With SevenNet-0 (machine-learned potential), we obtain for Ba₂Mg₃Si [R-3m] (remark: without LO-TO splitting) an ω_max(Γ) of 196 1/cm.
Calculations on LaFBr2 [P63/mmc] (+1.5% uniaxial strain along [11-20], other dimensions held) with PBEsol+D3(BJ) (remark: doubtful: it relaxed to a cell whose proportions differ from the given one's by over 8%; without LO-TO splitting) yield an ω_max(Γ) of 327 1/cm.
Calculations on ZnInAlS4 [I-4] with PET-OMAD-S (machine-learned potential) (remark: without LO-TO splitting) yield an ω_max(Γ) of 434 1/cm.
Calculations on GaAlAsSb [Pmm2] with GGA-PBEsol (remark: without LO-TO splitting) yield an ω_max(Γ) of 342 1/cm.
Calculations on cubic HgTe [F-43m] with PBEsol+D3 (remark: without LO-TO splitting) yield an ω_max(Γ) of 118 1/cm. Measurements on HgTe (zinc blende, F-43m) find a highest zone-centre phonon of 116 cm⁻¹ (film, 1.5 K, resonant Raman scattering).
Calculations on NiPtPb₂ [P-3m1] with r²SCAN (remark: without LO-TO splitting) yield an ω_max(Γ) of 201 1/cm.
Calculations on InSe [Pnnm] with GGA-PBEsol (remark: doubtful: it relaxed to a cell whose proportions differ from the given one's by over 8%; without LO-TO splitting) yield an ω_max(Γ) of 223 1/cm. As measured, InSe (gamma (layered), R3m) has a highest zone-centre phonon of 227 cm⁻¹ (Raman).
Calculations on SrSeS [Cmcm] with rev-vdW-DF2 (remark: without LO-TO splitting) yield an ω_max(Γ) of 346 1/cm.
With PET-OMAD-S+D3(BJ) (machine-learned potential), we obtain for Ga₂Al₂As₃Sb [C2] (remark: without LO-TO splitting) an ω_max(Γ) of 357 1/cm.
With HSE, we obtain for NaBiF₄ [I4₁/amd] (remark: without LO-TO splitting) an ω_max(Γ) of 440 1/cm.
With SOGGA, we obtain for In₃BN₄ [P-43m] (remark: without LO-TO splitting) an ω_max(Γ) of 693 1/cm.
With SevenNet-0 (machine-learned potential), we obtain for SrO [P4₂/mnm] (remark: without LO-TO splitting) an ω_max(Γ) of 406 1/cm. When SrO (Fm-3m) is measured, the highest zone-centre phonon is 224 cm⁻¹.
With GGA-PBEsol, we obtain for CuAsTe [Pnma] (remark: without LO-TO splitting) an ω_max(Γ) of 247 1/cm.
With GGA-PBEsol, we obtain for Na₂YBiTe₃Se [Pm] (+1% equibiaxial strain in (010)) (remark: without LO-TO splitting) an ω_max(Γ) of 179 1/cm.
Calculations on zincblende GaAs with HSE (remark: without LO-TO splitting) yield an ω_max(Γ) of 268 1/cm. Measurements on it find a highest zone-centre phonon of 268.2 cm⁻¹ (far-infrared ellipsometry).
With r²SCAN, we obtain for Zr2CoNi [P21/m] (+0.5% biaxial strain in the (001) plane) (remark: without LO-TO splitting) an ω_max(Γ) of 218 1/cm.
With PET-MAD-S 1.6 (machine-learned potential), we obtain for Ti₃Ru [Immm] (+2% equibiaxial strain in (001)) (remark: without LO-TO splitting) an ω_max(Γ) of 276 1/cm.
Calculations on FeRh2In [P4/mmm] (-3% uniaxial strain along [100]) with MACE-MPA-0 (machine-learned potential) (remark: without LO-TO splitting) yield an ω_max(Γ) of 206 1/cm.
With GGA-PBEsol, we obtain for Zn₂SSe [R3m] (remark: without LO-TO splitting) an ω_max(Γ) of 301 1/cm.
Calculations on SrMgIn₄Pd₂ [Immm] with GGA-PBEsol (remark: without LO-TO splitting) yield an ω_max(Γ) of 329 1/cm.
With GGA-PBEsol, we obtain for Sr₂CuNi₂ [Immm] (remark: without LO-TO splitting) an ω_max(Γ) of 208 1/cm.
Calculations on CsK₂Br₃ [Immm] (pressurized to 2 GPa) with r²SCAN (remark: without LO-TO splitting) yield an ω_max(Γ) of 146 1/cm.
Calculations on wulfenite (PbMoO4) [I41/a] (at 9 GPa) with r²SCAN (remark: without LO-TO splitting) yield an ω_max(Γ) of 898 1/cm. In the lab, PbMoO4 (I41/a) at ambient pressure shows a highest zone-centre phonon of 866 cm⁻¹ (powder, Raman).
Calculations on BaLaCoO₄ [I4mm] with GGA-PBEsol (remark: without LO-TO splitting) yield an ω_max(Γ) of 603 1/cm.
With PET-MAD-S 1.6+D3(BJ) (machine-learned potential), we obtain for Cs₂NaScH₆ [Fm-3m] (remark: without LO-TO splitting) an ω_max(Γ) of 1335 1/cm.
With r²SCAN+D3(BJ), we obtain for Mo₂W₂Se₇S [Cm] (uniaxial strain ∥ [001]: -1.5%, transverse dimensions constant) (remark: without LO-TO splitting) an ω_max(Γ) of 416 1/cm.
With SevenNet-l3i5 (machine-learned potential), we obtain for SrRh₂B₂N [I4/mmm] (remark: without LO-TO splitting) an ω_max(Γ) of 1082 1/cm.
With r²SCAN, we obtain for TaRhCoZn [I-4m2] (pressurized to 20 GPa) (remark: without LO-TO splitting) an ω_max(Γ) of 267 1/cm.
With r²SCAN+rVV10, we obtain for Bi₂Sb₂STe₅ [R3m] (remark: without LO-TO splitting) an ω_max(Γ) of 208 1/cm.
Calculations on YCo₂Sn [I4/mmm] (at the lattice parameters of YRh₂Sn) with r²SCAN (remark: without LO-TO splitting) yield an ω_max(Γ) of 211 1/cm.
Calculations on VPb₂Br₆ [C2/m] with DFT-LDA (remark: without LO-TO splitting) yield an ω_max(Γ) of 242 1/cm.
Calculations on SiHF₃ [Cmc2₁] (pressurized to 3 GPa) with r²SCAN+D3(BJ) (remark: without LO-TO splitting) yield an ω_max(Γ) of 2437 1/cm.